Simulation summary

MgBeGe2P4 (space group I-4); MS0; volume per atom: 20 Å³/atom
Pd3Ag2 (space group P4/mmm), +2% biaxial strain in the (001) plane; hybrid DFT (HSE06); volume per atom: 16 Å³/atom
C7H7IN2Se (space group P-1), at 2 GPa; rVV10; volume per atom: 11 Å³/atom
W4ReMo3Sn4 (space group Amm2), -0.75% biaxial strain in the (100) plane; PET-MAD-S 1.6 (machine-learned potential); volume per atom: 19 Å³/atom
V4CrRu (space group P4/mmm); MACE-MPA-0 (machine-learned potential); volume per atom: 13 Å³/atom
NbTiSi₄ (space group C2/m), -1.5% biaxial strain in the (001) plane; MACE-MPA-0 (machine-learned potential); volume per atom: 14 Å³/atom
NiIrSr (space group Imma), -1.6% uniaxial strain along [100]; PET-OMat-S (machine-learned potential); volume per atom: 18 Å³/atom
CoSr₂O₃Cl (space group P4/nmm), spins alternating (100) planes; r2SCAN+rVV10 (remark: doubtful: the run may have ended in a false, metastable or unconverged electronic or spin state); volume per atom: 15 Å³/atom; vs experimental value: CoSr2O3Cl (P4/nmm): volume 15.57 Å³/atom (diffraction)
CuGe₂Sb₃ (space group Cc), at 1 GPa; DFT (PBEsol); volume per atom: 27 Å³/atom
Ga₄NiPt₂Y (space group R3̄m); DFT (PBEsol); volume per atom: 16 Å³/atom
VNiO₄ (space group C2/m); DFT (PBEsol) (remark: doubtful); volume per atom: 11 Å³/atom
Cu₂MgSiS₂TeSe (space group Cc); DFT (PBEsol); volume per atom: 21 Å³/atom
Zn₂Rh₄HfSi (space group P4/mmm); MACE-MPA-0 (machine-learned potential); volume per atom: 14 Å³/atom
SiS2 (space group P42/nmc); MACE-MPA-0+D3(BJ) (machine-learned potential); volume per atom: 20 Å³/atom; vs experimental value: SiS2 (I-42d): volume 21.34 Å³/atom (diffraction)
ZnCdMgSe₂S (space group P2₁); DFT (PBEsol); volume per atom: 24 Å³/atom
ZnTi₂N MAX phase; DFT (PBEsol); volume per atom: 13 Å³/atom